First-principles data

- MgO in F-43m: HSE06@PBE computed band gap 5.05 eV [experiment: MgO (Fm-3m): band gap 7.8 eV]
- Zr<sub>2</sub>Nb<sub>4</sub>C<sub>3</sub>N<sub>3</sub> in P3m1, No. 156, +2.4% biaxial strain in the (10-10) plane: PBE computed band gap 0.00 eV
- B2 ScAl in Pm-3m, No. 221, -2.4% biaxial strain in the (001) plane: revPBE computed band gap 0.00 eV
- RbKTiCl<sub>6</sub> in F-43m, No. 216, -0.5% uniaxial strain along [001]: GW (G0W0 from PBEsol) computed band gap 4.68 eV
- Si<sub>4</sub>C<sub>3</sub>Ge in P6<sub>3</sub>mc, No. 186, -4.5% uniaxial strain along [0001]: HSE06 computed band gap 0.28 eV
- hexagonal RhB: WC computed band gap 0.00 eV
- tetragonal SrTiO<sub>3</sub> in I4/mcm, No. 140: GW (G0W0 from PBE) computed band gap 3.57 eV [experiment: band gap 3.26 eV (perovskite, single crystal, 3 K, optical absorption)]
- BaCaHf2O6 in I-42m: PBE computed band gap 4.07 eV